| crystal | space group | case | functional | remark | result | lab value |
|---|---|---|---|---|---|---|
| monoclinic C3H9Br2IO | C2/c | - | BEEF-vdW | doubtful | hole eff. mass (directional harmonic avg.) 2.335 m_0 | - |
| rhombohedral CPb2Si7 | R3m | on the lattice of Sn2Si7C | r²SCAN | - | mean nearest-neighbor separation 2.255 Å; mean distance d_avg of the 4 nearest atoms from the Pb site 2.491 Å | - |
| Os2Au5Si | Pbam | on the lattice of Fe2Au5Si | MS0 | - | electronic DOS in a window of about ±0.4 eV centered on the Fermi energy 0.637 states/eV per atom | - |
| trigonal Ca2N2Sr | P-3m1 | - | GGA-PBEsol | - | elastic stiffness constant C13 52.61 GPa; elastic stiffness constant C33 75.02 GPa; elastic stiffness constant C44 49.59 GPa; νH 0.308; longitudinal acoustic velocity (polycrystalline average) 5.539 km s⁻¹; polycrystalline transverse sound velocity 2.919 km s⁻¹ | - |
| Li2LaSbTe3S | Pm | - | GW (G0W0 from r2SCAN) | - | calculated band gap 1.55 eV | - |
| cubic AgHfRhSn | F-43m | on the lattice of TiRhAgSn | MS1 | - | electronic DOS in a window of about ±0.2 eV centered on the Fermi energy 0.242 states/eV per atom; average electron speed at the Fermi level 3.152 10⁵ m/s | - |
| orthorhombic C2N2Se | Cmce | at 8 GPa | r2SCAN+rVV10 | - | atomic volume 14.9 A^3/atom | C2N2Se (Pbca) at ambient pressure: volume = 20.38 Å³/atom (diffraction) |
| cubic FeGaRhZr | F-43m | - | GGA-PBEsol | without LO-TO splitting | highest-frequency Γ mode without LO–TO splitting 229 cm^-1 | - |
| trigonal Al3NbO14Si2Sr3 | P321 | - | HSE | - | calculated Eg (direct) 5.681 eV | - |
| monoclinic NOTa | C2/m | +1.6% biaxial strain in the (100) plane | HSE | - | a-axis lattice constant 12.91 Å; lattice constant b 3.915 Å; c lattice constant 6.814 Å; density 8.589 g/cm^3; mean nearest-neighbor separation 1.949 Å; smallest first-neighbour distance of oxygen 1.919 Å | NOTa (C2/m): a = 12.931, b = 3.874, c = 6.698 Å (powder X-ray diffraction, on the paper's own axes) |
| CrCl3 | Pm-3m | on the lattice of MoCl3 | LAK | - | highest spin moment of any atom 2.893 μ_B | unstrained CrCl3 (vacancy-ordered CdCl2 type): ordered moment = 3 μB (for Cr) |
| cubic GeV | P213 | - | r²SCAN | - | bulk modulus K 168 GPa | - |